DFT results

## α-PbO2-type SnO2 in Pbcn
GW (G₀W₀@r2SCAN) results
calculated widest gap near the Fermi level: 3.359 eV
calculated gap between filled and empty levels: 3.359 eV
expt.: SnO2 (Pbcn): band gap = 3.74 eV (film, optical transmission)

## C3 Ge7 Si2 in Cm, No. 8, neutral V(Ge) (site 1 of 7), 36-atom supercell
r2SCAN meta-GGA results
density of states within about 0.4 eV of the Fermi level: 0.091 states/eV per atom

## (110) Au2 Cu3 surface in Immm, No. 71, 8.6-Å-thick slab
r2SCAN meta-GGA results
mean distance to the nearest neighbour: 2.539 Å
distance between the film's outermost nuclei: 6.590 Å
shortest distance between two atoms: 2.482 Å

## Al6 Co1 Cu3 Ni2 in Cmmm, No. 65, Pt(Ni), 1 out of 4
DFT (PBEsol) results
substitution energy: -0.6 eV

## GaAl3N4 in P-4m2, neutral N vacancy (next to 2 Al and 2 Ga), 32-atom cell, from the pure elements
DFT-LDA results
remark: doubtful: it includes the strain energy of another functional's geometry
formation energy: 4.9 eV

## (112̄0) Al1 Pd2 Sr1 surface in R3̄m, No. 166, 8.7-Å-thick slab
optPBE-vdW results
density of states within about 0.2 eV of the Fermi level: 0.520 states/eV per atom

## O4 Pt1 Ru1 in P2₁/c, No. 14
TM results
density of states within about 0.4 eV of the Fermi level: 0.466 states/eV per atom

## (100) Hf2 Sc8 Zr1 surface in P1̄, No. 2, 15.8-Å-thick slab
r2SCAN meta-GGA results
work function: 3.0 eV

## (010) As1 P5 Y6 surface in C2/m, No. 12, 6.0-Å-thick slab
r2SCAN+SOC results
density of states within about 0.2 eV of the Fermi level: 0.337 states/eV per atom

## Mg3Zn4S7 in Cm, neutral Mg vacancy (site 1 of 3), 42-atom cell, from the pure elements
PET-OMat-S (machine-learned potential) results
formation energy: 5.4 eV

## Al2 Co1 in P4/mmm, No. 123, neutral Al(Co), 24-atom supercell
BEEF-vdW results
density of states within about 0.4 eV of the Fermi level: 0.508 states/eV per atom

## Nb2 S8 V1 W1 in Pmm2, No. 25, neutral vanadium-on-niobium antisite (site 2 of 2), 24-atom supercell
PBEsol+DMFT results
largest lasting moment of a d shell in the paramagnet: 0.831 μB
largest instantaneous moment of a d shell: 1.924 μB